First-principles data

Sr4LaSe5 in I4/mmm, pH: 7 / a Pourbaix diagram (r2SCAN, with tabulated energies of ions and oxides) / driving force to decompose in water at pH 7 and −0.8 V: 0.600 eV per atom / share of its atoms other than O and H that dissolve or leave as gas at pH 7 and −0.8 V: 90 % / volume of the solids with oxygen that it turns into at pH 7 and −0.8 V, over its own: 0.00
calcium monoaluminate in P21/c, start: r²SCAN / GW (G₀W₀@r2SCAN) / calculated band gap: 7.62 eV
NbRuB in Pmma / r²SCAN / magnetic moment: 0.00 μB/atom
Mn8Fe24Si32C in R3, no spin / r²SCAN / density: 6.43 g/cm³ / cohesive energy: 4.74 eV/atom / states at Fermi level: 0.542 per eV per atom
Sr2CeIrO6 in P21/c, (001) surface, slab: large / RPBE / adsorption energy of NH3 by RPBE: -1.09 eV
Ni2V4O9 in P-1 / HSE (remark: the magnetic order is undecided) / magnetic moment: 0.13 μB/atom
alpha-bismuth orthoniobate / derived from HSE06, and from the study of self-trapping (r2SCAN, with the carrier's self-interaction removed), with any spin-orbit correction / calculated band gap, with any spin-orbit shift, less the depth of the self-trapped electron's level: 3.20 eV
AuSb in Pmma / r2SCAN+rVV10 / formation energy: 0.05 eV/atom
Ag2HgGeTeS3 in Cm, H in an interstitial position (H_i) / a hydrogen-like model (on r2SCAN+rVV10's band mass) (remark: a hydrogen-like estimate) / defect's deepest level, from the nearer band edge: 0.01 eV / defect's donor level, below the conduction-band bottom: 0.01 eV
CrAu7 in Fm-3m / r²SCAN / magnetic moment: 0.56 μB/atom
MgGeAs2 in I-42d, carriers: electrons / full matrix elements in PBEsol, on HSE06's bands / electron mobility from full matrix elements: 3700 cm²/(V s)
MgSn2O5 in Cmcm / r²SCAN / volume: 13.0 Å³/atom
zinc-blende aluminium nitride / HSE / formation energy: -1.49 eV/atom [experimental value: AlN (wurtzite, P63mc): formation enthalpy = -318.4 kJ/mol (300 K)]
LiMoN2 in R3m / r²SCAN / formation energy: -0.62 eV/atom [experimental value: LiMoN2 (R3): formation enthalpy = -390 kJ/mol, or -1 eV/atom (high-temperature calorimetry)]
La4Ni3Sn8 in Pmm2 / r2SCAN+rVV10 / elongation of the equilibrium shape: 1.09 / flatness of the equilibrium shape: 1.019 / share of the equilibrium shape on its main form of face: 37 % / mean surface energy of the equilibrium shape: 1.11 J/m² / formation energy of a 5 nm particle: -0.524 eV per atom / sphericity of the equilibrium shape: 0.95
trimagnesium dibismuthide in Ia-3, (111) slab / r²SCAN / ionization potential: 4.53 eV
ScHf3N4 in Cmmm, neutral missing N atom (V_N), N-rich / r²SCAN / formation energy: 3.78 eV
CaRh2O4 in Pnma / HSE / calculated band gap: 2.75 eV
Ti5VC6 in C2/m, compare: elements / RPBE / volume in RPBE: 10.12 Å³ per atom / formation energy in RPBE: -0.719 eV per atom
AgCrZrS4 in Imma / r²SCAN / volume: 20.6 Å³/atom
CuRhSnS4 in Imma, (010) slab / r²SCAN / surface energy: 0.77 J/m2
MgAg2Cd2 in C2/m, (11-2) slab / RPBE (remark: relaxed again to a volume 8% larger than its try's) / adsorption energy of O by RPBE: 0.61 eV / adsorption energy of CO by RPBE: -0.18 eV / adsorption energy of O less that of CO by RPBE: 0.79 eV
dinickel nitride in P4/mmm, Be in an interstitial position (Be_i) / r²SCAN / binding energy of one added Be atom: -0.85 eV / volume that one added Be atom takes up: 5.6 Å³ / change of the cell's net moment with one Be atom added: 0.00 μB
Ag2Te4O11 in P-1, (001) slab / r²SCAN / semilocal electron affinity: 4.00 eV / semilocal ionisation energy: 5.97 eV